Calculated properties

| formula | symmetry | system | experiment | functional | remark | result |
|---|---|---|---|---|---|---|
| LiCuHfBr6 | R3 | +0.75% shear strain between [1-100] and [0001] | - | HSE06+D3(BJ) | without LO-TO splitting | highest-frequency Γ mode without LO–TO splitting 264 1/cm |
| ordered BeCdSe0.5Te1.5 | Amm2, No. 38 | - | - | DFT-PBEsol | doubtful | ε_∞ (isotropic average) 8.111; mean long-wavelength refractive index 2.848 |
| In3GaAsPSb2 | Cm | -0.5% biaxial strain in the (001) plane | - | DFT-PBEsol | without LO-TO splitting | highest-frequency Γ mode without LO–TO splitting 331 1/cm |
| TlAsF6 | R-3 | -3% biaxial strain in the (11-20) plane | - | BEEF-vdW | - | volume per atom 17 Å3/atom |
| RbClF | I4/mmm | - | - | DFT-PBEsol | without LO-TO splitting | highest-frequency Γ mode without LO–TO splitting 424 1/cm |
| ThOHBr | R-3m, No. 166 | - | - | DFT (LDA) | - | volume per atom 17 Å3/atom |
| PdS2Cl6 | P-1, No. 2 | 3 GPa | - | HSE12 | - | calculated E_g (direct) 3.325 eV |
| YTiBr6 | R3, No. 146 | - | - | r²SCAN+D3(BJ) | - | ρ 4.120 g/cm3; mean nearest-neighbor separation 2.617 Å; lattice constant a 6.770 Å; c 18.77 Å; mean separation ⟨d⟩ between yttrium and its 6 closest neighbors 2.786 Å; mean separation ⟨d⟩ between titanium and its 6 closest neighbors 2.593 Å |
| ZrAg5 | Cmmm | - | - | r²SCAN+rVV10 | - | calculated energy band gap 0.0 eV |
| ZnCN2 | R-3m, No. 166 | - | - | rVV10 | - | isotropic shear modulus μ (Hill approximation) 31.54 GPa; Young's modulus E in the Hill approximation 86.52 GPa; ω_max(Γ) of the simulation cell 1992 1/cm; Poisson's ratio from the Hill-averaged bulk and shear moduli 0.371 |
| ZnAlAsSe | R3m, No. 160 | - | - | hybrid DFT (HSE06) | - | calculated energy band gap 2.4 eV |
| ordered MgSn0.5Si0.5N2 | I-42m, No. 121 | 2 GPa | - | hybrid DFT (HSE06) | - | calculated energy band gap 2.7 eV |
| BaCu2SiS3Se | P1, No. 1 | - | - | LAK | doubtful: it includes the strain energy of another functional's geometry | heat of formation -1.1 eV/atom |
| Al6PAs3Sb2 | P-4m2 | - | - | DFT-PBEsol | - | bulk modulus 67 GPa |
| rhombohedral Se | R-3, No. 148 | 6 GPa | Se (trigonal, P3121) at ambient pressure: highest zone-centre phonon = 233 cm⁻¹ (vibrational spectroscopy) | DFT (LDA) | without LO-TO splitting | highest-frequency Γ mode without LO–TO splitting 193 1/cm |
| CaInAlCl5F | P1, No. 1 | - | - | DFT (LDA) | - | heat of formation -2.1 eV/atom |
| Cu2CdSiS2Te2 | C2, No. 5 | - | - | PET-OMat-S (machine-learned potential) | - | lowest zone-centre optic mode frequency (negative when imaginary) 48.89 1/cm |
| ordered GeS0.5Te1.5 | Cm, No. 8 | -0.8% (001) biaxial strain | - | HSE06+D3(BJ) | - | calculated E_g (direct) 0.555 eV; E_strain -0.317 meV/atom; average of the two in-plane principal stresses (tension taken as positive) -0.547 GPa |
| MnCu2Al Heusler alloy | Fm-3m | - | - | DFT (LDA) | - | heat of formation 0.0 eV/atom |
| MgYGaGe2 | P3m1, No. 156 | - | - | DFT (r2SCAN) | doubtful | electrical resistivity at 300 K 64 μΩ·cm |
| V3GaO8 | Cm, No. 8 | under uniaxial strain of -3.6% in the [010] direction, other dimensions fixed | - | r²SCAN+D3(BJ) | - | largest on-site spin moment 0.732 μB; E_strain 16.80 meV/atom; tension-positive uniaxial stress -14.05 GPa |
| ordered K0.5Rb0.5AlSe2 | Pm, No. 6 | - | - | PET-OMAD-S (machine-learned potential) | - | lowest zone-centre optic mode frequency (negative when imaginary) 21.17 1/cm |
| Ti2TaMo3 | P3m1, No. 156 | - | - | hybrid DFT (HSE06) | doubtful: it includes the strain energy of another functional's geometry | heat of formation -0.1 eV/atom |
| SrNiGaGe2 | I4mm | - | - | r²SCAN+rVV10 | - | volume per atom 19 Å3/atom |
| 4Ha-TaSe2 | - | (0001) plane strained biaxially by -3%, remaining dimensions unchanged | - | rVV10 | - | electronic density of states near the Fermi level (within about 0.4 eV) 0.667 states/eV per atom; E_strain 26.61 meV/atom; average of the two in-plane principal stresses (tension taken as positive) -6.490 GPa |
| ordered TiTaSi0.25Ge0.75 | Amm2, No. 38 | - | - | DFT (LDA) | doubtful: it includes the strain energy of another functional's geometry | heat of formation -0.5 eV/atom |
| Nb4AuZnC2 | P-6m2, No. 187 | - | - | DFT-PBEsol | without LO-TO splitting | highest-frequency Γ mode without LO–TO splitting 665 1/cm |
| ordered Cd2PbSe2.5Te0.5 | P3m1, No. 156 | 0.5 GPa | - | GW (G₀W₀@r²SCAN) | - | calculated E_g (direct) 1.133 eV |
| BeCd3S2Se2 | R3m, No. 160 | +1% (10-10) biaxial strain | - | BEEF-vdW | - | volume per atom 25 Å3/atom |
| GeSe2 | I-42d, No. 122 | - | - | SCAN+rVV10 | - | volume per atom 27 Å3/atom |
| CaMg2WO6 | R3 | - | - | PET-OMAD-S (machine-learned potential) | - | bulk modulus 128 GPa |
| CuF2 | Cmce, No. 64 | - | CuF2 (P21/c): volume = 11.57 Å³/atom (diffraction) | r²SCAN+D3(BJ) | - | volume per atom 11 Å3/atom |